We ran r²SCAN on Pt12Si5 (P4/n) and found that its total magnetic moment per atom is 0.00 Bohr magnetons per atom. When hexagonal silver monofluoride (P6_3/mmc) is calculated with r²SCAN, the mass per unit volume is 7.43 g/cm3, the ΔE vs. competing phases is -17 meV/atom and the atomization energy per atom is 3.02 eV/atom. In the lab, AgF (Fm-3m) shows a cohesive energy of 571 kJ/mol (heats of formation). In the lab, AgF (rock salt (B1), Fm-3m) shows a density of 7.076 g/cm³. We ran r²SCAN on Mn3V3O8 (P1) and found that its heat of formation is -2.35 eV/atom. When hexagonal bismuth triselenide (P6_3mc) is calculated with rev-vdW-DF2, the heat of formation is -0.38 eV/atom. Experiment gives Bi2Se3 (R-3m) a formation enthalpy of -139 kJ/mol (at 298 K, by electromotive force measurements). When NdRhO3 (Cmcm) is calculated with r²SCAN, the heat of formation is -2.33 eV/atom. When triclinic Pb11GdSbTe17 (P1) is calculated with HSE, the calculated band-gap energy is 0.91 eV. We ran r²SCAN on rhombohedral Sc2Zr5N8 (R-3m) and found that its heat of formation is -1.86 eV/atom. When cubic CdZnIn4Se4S4 (F-43m) is calculated with r²SCAN, the ion-clamped dielectric constant (r²SCAN) is 7.26. We ran r²SCAN on rhombohedral silicon dioxide (R-3c) and found that its heat of formation is -2.91 eV/atom. When SiO2 (alpha, P3121) is measured, the formation enthalpy is -910.94 kJ/mol (298 K). When the (100) surface of Li7BiS2 (P41212) is calculated with r2SCAN+rVV10, the specific surface energy is 0.54 J/m². We ran HSE on tetragonal gallium orthotantalate (I4_1md) and found that its smallest vertical energy difference, up to 5 eV, between the electron band and the next band near the conduction band edge in HSE06 is 0.81 eV. When orthorhombic NaCdInI4 (Pnma) (start: r²SCAN) is calculated with G0W0 from r2SCAN, the smallest direct energy gap from single-shot GW with r²SCAN orbitals and eigenvalues is 3.37 eV and the difference between the direct and fundamental band gaps (G0W0 from r2SCAN) is 0.05 eV. When monoclinic YbMgHf2S6 (C2/m) is calculated with r²SCAN, the mass per unit volume is 5.46 g/cm3, the ΔE vs. competing phases is -4 meV/atom and the atomization energy per atom is 5.33 eV/atom. We ran r²SCAN on orthorhombic K2Ag3Au7 (Imm2) and found that its mass per unit volume is 11.54 g/cm3, its ΔE vs. competing phases is 5 meV/atom, its atomization energy per atom is 3.06 eV/atom and its DOS at the Fermi level is 0.24 per eV per atom. We ran r²SCAN on the monoclinic WAl3(51-2) surface (C2/m) and found that its workfunction is 4.53 eV. We ran r²SCAN on the tetragonal Y5Ir4Ge10(201) surface (P4/mbm) and found that its workfunction is 4.24 eV.